La2ZnTiO6 in R-3
functional: r2SCAN
calculated band gap: 3.50 eV
measured: La2ZnTiO6 (P21/c): band gap = 3.9 eV (powder, diffuse reflectance)

WS₂ in P6₃/mmc, -2% (0001) biaxial strain
functional: vdW-DF-cx
calculated band gap: 0.95 eV
measured: unstrained WS2 (P63/mmc): band gap = 1.35 eV (indirect, bulk)

Al₃ScN₄ in P4̄3m
functional: PBEsol
calculated band gap: 3.15 eV

Cu2GaAlO4 in P-3m1, +3.6% biaxial strain in the (10-10) plane
functional: GW (G0W0 from PBE)
calculated band gap: 2.08 eV
measured: unstrained CuAl0.5Ga0.5O2 (alloy, R-3m): band gap = 2.84 eV (optical absorption)

HfTiZr2O8 in I-42m
functional: B3LYP
calculated band gap: 5.39 eV

PbGeSe3 in Cm
functional: PBEsol+D3(BJ)
calculated band gap: 0.00 eV

LaB₄ in P4/mbm
functional: r2SCAN
calculated band gap: 0.00 eV
measured: band gap = 0 eV (metallic, no gap)

BaSr₂Zr₃O₉ in P3̄m1
functional: AM05
calculated band gap: 3.15 eV

vacancy-ordered double perovskite Cs₂PdI₆
functional: B3LYP
calculated band gap: 0.94 eV

TiSnTaSe₆, free-standing 2D crystal
functional: PBEsol
calculated band gap: 0.00 eV

Cd₇HgS₈ in Cm
functional: PBEsol+D3
calculated band gap: 1.07 eV

Ag5CuSn2 in Pmm2, +3% biaxial strain in the (001) plane
functional: PBE
calculated band gap: 0.00 eV